Simulation summary

With DFT (PBEsol), we obtain for B1 scandium arsenide a bulk elastic modulus of 93 GPa.

With r2SCAN meta-GGA, we obtain for triclinic Al2MgCa4Si3O14 (P1) a bulk elastic modulus of 100 GPa.

Calculations on triclinic AuHg3Ag8Ge4Te8S8 (P1) with r2SCAN+rVV10 yield a bulk elastic modulus of 42 GPa.

With r2SCAN meta-GGA, we obtain for hexagonal Sn6Mn6Lu (P6/mmm) a bulk elastic modulus of 65 GPa.

With r2SCAN+U, we obtain for orthorhombic MoUO5 (Pcca) a bulk elastic modulus of 164 GPa.

With r2SCAN+rVV10, we obtain for cubic MnRb2H6 (Fm-3m) a bulk elastic modulus of 16 GPa.

With r2SCAN meta-GGA, we obtain for cubic MgS (magnesium sulfide) (F-43m) a bulk elastic modulus of 60 GPa. Experimentally, MgS (Fm-3m) has a bulk modulus of 78.9 GPa (powder, high-pressure equation of state).

With r2SCAN meta-GGA, we obtain for cubic V4TaHf (F-43m) a bulk elastic modulus of 150 GPa.

With r2SCAN meta-GGA, we obtain for half-Heusler BiPdDy a bulk elastic modulus of 89 GPa.

With r2SCAN meta-GGA, we obtain for monoclinic Sr3MgSi2O8 (tristrontium magnesium disilicate) (C2/c) a bulk elastic modulus of 110 GPa.

With r2SCAN+rVV10, we obtain for monoclinic HgCu2GeTe3Se (Cm) a bulk elastic modulus of 57 GPa.

Calculations on tetragonal Zr8C4O (P-4m2) with r2SCAN meta-GGA yield a bulk elastic modulus of 168 GPa.

Calculations on trigonal Ga2Ni3Sc (P-3m1) with r2SCAN meta-GGA yield a bulk elastic modulus of 135 GPa.

Calculations on TiPt12In3 (Im-3m) with r2SCAN meta-GGA yield a bulk elastic modulus of 226 GPa.

Calculations on Th2S3-type Ti2O3 (Pnma) with r2SCAN+rVV10 yield a bulk elastic modulus of 265 GPa. Experimentally, it has a bulk modulus of 258.3 GPa (powder, synchrotron X-ray diffraction under pressure).

Calculations on monoclinic Cs2Si2Se5 (C2/c) with r2SCAN+rVV10 yield a bulk elastic modulus of 14 GPa.

Calculations on MnPt7 (Fm-3m) with r2SCAN+rVV10 yield a bulk elastic modulus of 261 GPa.

With r2SCAN meta-GGA, we obtain for monoclinic Ta2Sm2O7Cl2 (C2/m) a bulk elastic modulus of 143 GPa.

With r2SCAN+rVV10, we obtain for tetragonal VTi4SiSb2 (I4/mcm) a bulk elastic modulus of 132 GPa.

Calculations on monoclinic Y4N2Te2S (C2/m) with r2SCAN+rVV10 yield a bulk elastic modulus of 68 GPa.

Calculations on orthorhombic ZnCd2O3 (Imm2) with r2SCAN meta-GGA yield a bulk elastic modulus of 119 GPa.

With r2SCAN meta-GGA, we obtain for tetragonal Sn2Co2Th (P4/nmm) a bulk elastic modulus of 104 GPa.

With r2SCAN meta-GGA, we obtain for cubic Ir7Ru (Fm-3m) a bulk elastic modulus of 378 GPa.

With r2SCAN+rVV10, we obtain for SeO2 (P42/mbc) a bulk elastic modulus of 32 GPa.

Calculations on orthorhombic RhHoSb (Pnma) with r2SCAN meta-GGA yield a bulk elastic modulus of 124 GPa.

With r2SCAN+U, we obtain for triclinic Cr8SrBa7F40 (P1) a bulk elastic modulus of 48 GPa.

With r2SCAN+rVV10, we obtain for Ba2PdAl (R3m) a bulk elastic modulus of 16 GPa.

Calculations on tetragonal Zr7HfRa8O24 (I4/mmm) with r2SCAN meta-GGA yield a bulk elastic modulus of 161 GPa.

Calculations on Ni3In2Se2 (R-3m) with DFT (PBEsol) yield a bulk elastic modulus of 88 GPa.

With r2SCAN meta-GGA, we obtain for tetragonal GaSr2O3Br (P4/nmm) a bulk elastic modulus of 43 GPa.

Calculations on cubic Al2Ni6Zr3 (Im-3m) with r2SCAN meta-GGA yield a bulk elastic modulus of 158 GPa.

With r2SCAN meta-GGA, we obtain for cubic Al3Ru4Mo (Im-3m) a bulk elastic modulus of 246 GPa.